First-principles data

According to HSE06@PBE, AlGaO3 (space group R3) (+3% biaxial strain in the (0001) plane, other dimensions held) has a calculated smallest direct gap of 5.076 eV. As measured, AlGaO3 (alloy, R-3c) has a band gap of 6.45 eV (film, XPS energy-loss onset).
According to PBE0@PBE, GaInO3 (space group R3c) has a calculated smallest direct gap of 3.772 eV. In the lab, GaInO3 (β-Ga2O3 type, C2/m) shows a band gap of 3.3 eV (approximate).